DFT results

Within r2SCAN, AlSb (space group F-43m) (ε_biax = -1.5% in the (110) plane) is found to have a mean atomic volume of 28.9 Å3/atom. In the lab, unstrained AlSb (F-43m) shows a volume of 28.86 Å³/atom (diffraction). Within PBEsol, wurtzite CdO (space group P63mc) (+2% uniaxial strain along [1-100]) is found to have a mean atomic volume of 16.1 Å3/atom. In the lab, unstrained CdO (Fm-3m) shows a volume of 12.95 Å³/atom (diffraction). zircon-type ScAsO₄ (space group I4₁/amd) was studied in PET-OMAD-S (machine-learned potential), where its mean atomic volume equals 11.7 Å3/atom. YTi₂N₃ (space group I4/mmm) (at 3 GPa) was studied in SevenNet-0 (machine-learned potential), where its mean atomic volume equals 11.2 Å3/atom. Within SevenNet-0 (machine-learned potential), ScIr₂Ga₄ (space group R-3m) is found to have a mean atomic volume of 16.5 Å3/atom. Mg₄SnTe₅ (space group Immm) was studied in r2SCAN, where its mean atomic volume equals 27.7 Å3/atom. Cs₄TlI₅ (space group I4) was studied in r2SCAN, where its mean atomic volume equals 56.1 Å3/atom. Ba₂SnS₄ (space group Ama2) was studied in BEEF-vdW, where its mean atomic volume equals 31.6 Å3/atom. Experimentally, Ba2SnS4 (Pna21) has a volume of 29.54 Å³/atom (diffraction). Within PBEsol, ZnSe (space group R3m) is found to have a mean atomic volume of 22.4 Å3/atom. Experimentally, ZnSe (F-43m) has a volume of 22.76 Å³/atom (diffraction). Within r2SCAN, KAuS (space group Cmcm) is found to have a mean atomic volume of 27.6 Å3/atom. Experimentally, it has a volume of 26.89 Å³/atom (diffraction). Within PBEsol, Ti2CSi (space group P63/mmc) (+0.5% biaxial strain in the (0001) plane) is found to have a mean atomic volume of 12.7 Å3/atom. Within SCAN, GaAl₃N₃As (space group P3m1) is found to have a mean atomic volume of 13.1 Å3/atom. Within PET-MAD-S 1.6 (machine-learned potential), BaSrTe₂ (space group R-3m) is found to have a mean atomic volume of 40.5 Å3/atom. WMoC₂ (space group Pmm2) was studied in r²SCAN-L, where its mean atomic volume equals 10.5 Å3/atom. Within PET-MAD-S 1.6 (machine-learned potential), Cd2Si2BiAs3 (space group C2) is found to have a mean atomic volume of 26.1 Å3/atom. MgHg₃Se₃Te (space group P3m1) was studied in PBEsol, where its mean atomic volume equals 29.6 Å3/atom. Within TM, D022 VNi₃ (space group I4/mmm) (ε_biax = -1.5% in the (001) plane) is found to have a mean atomic volume of 10.7 Å3/atom. Measurements on unstrained VNi3 (I4/mmm) find a volume of 11.31 Å³/atom (diffraction). NbTa₃Si₂ (space group Fmm2) was studied in PET-OMat-S (machine-learned potential), where its mean atomic volume equals 16.3 Å3/atom. CdZn₅S₄Te₂ (space group Cm) was studied in r2SCAN, where its mean atomic volume equals 23.3 Å3/atom. Ga₄AlN₄As (space group Imm2) was studied in rMS-RPBEl, where its mean atomic volume equals 13.3 Å3/atom. Within r2SCAN, YScAlN₃ (space group P3m1) (+2.4% [1-100] uniaxial strain) is found to have a mean atomic volume of 11.6 Å3/atom. β-BaHfP₂O₈ (ε_biax = +1.5% in the (0001) plane) was studied in MACE-MPA-0 (machine-learned potential), where its mean atomic volume equals 16.0 Å3/atom. Cu3Co (space group Pmmm) was studied in PBEsol, where its mean atomic volume equals 11.1 Å3/atom. Heusler Co₂MnSb was studied in PBEsol, where its mean atomic volume equals 13.0 Å3/atom.